Computed values

compound & space group & system & experiment & functional & remark & result \\
\hline
orthorhombic EuI$_2$ & Pbca, no. 61 & neutral vacant iodine site (Va$_{I}$) (3-fold site), iodine-rich, 24 atoms/cell & - & PET-OMat-S+D3(BJ) (machine-learned potential) & - & formation enthalpy 3.82 eV \\
Hf$_3$Se$_4$Te$_2$ & C2/m, no. 12 & - & - & rVV10 & - & calculated E$_{gap}$ 0.00 eV \\
La$_2$Cu$_2$O$_5$ & Pbam, no. 55 & copper-site zirconium (Zr$_{Cu}$), substituted fraction x = 1/8 & - & r²SCAN+SOC & - & substitutional energy -6.21 eV \\
RhPCl$_2$ & P3m1, no. 156 & 2D slab, 1 ML & - & PET-OMat-S+D3(BJ) (machine-learned potential) & - & heat of formation -0.90 eV/atom \\
NdCu2In & Fm-3m & (110) surface, 4.7 Å film & - & MS-B86bl & - & total magnetic moment per atom 0.97 Bohr magnetons per atom \\
Mn$_2$Rh$_3$Sb & P-3m1, no. 164 & manganese-site copper (Cu$_{Mn}$), substituted fraction x = 1/12 & - & r2SCAN meta-GGA & doubtful: it includes the strain energy of another functional's geometry & substitutional energy 0.95 eV \\
scheelite-type LuVO4 & I41/a & (101) surface, 4.5 Å film & bulk LuVO4 (I41/amd): band gap = 3.76 eV (optical absorption) & HISS & - & calculated direct gap E$_g$,dir 6.095 eV \\
YCuSnS3 & Ama2 & - & - & HISS & - & calculated max. energy gap near E$_F$ 2.381 eV; calculated highest occupied to lowest unoccupied eigenvalue gap 2.381 eV \\
Cu$_3$AsS$_4$ & Pmn2$_1$, no. 31 & copper-site nickel (Ni$_{Cu}$) (site 1 of 2), substituted fraction x = 1/12 & - & GGA-PBEsol & - & substitutional energy 0.06 eV \\
FrICl2 & R-3m & (11-20) surface, 9.5 Å film & - & r2SCAN meta-GGA & - & calculated E$_{gap}$ 2.44 eV \\
Sr5Mg4Zn & P4/mmm & Ga substituting for Zn, 1 in 4 & - & HSE06 hybrid DFT & - & density of states within about 0.4 eV of the Fermi energy 0.718 states/eV per atom \\
YSc$_2$Al$_6$(10-10) surface & P6/mmm, no. 191 & film 20.1 angstroms in thickness & - & r²SCAN+SOC & - & density of states within about 0.2 eV of the Fermi energy 0.431 states/eV per atom \\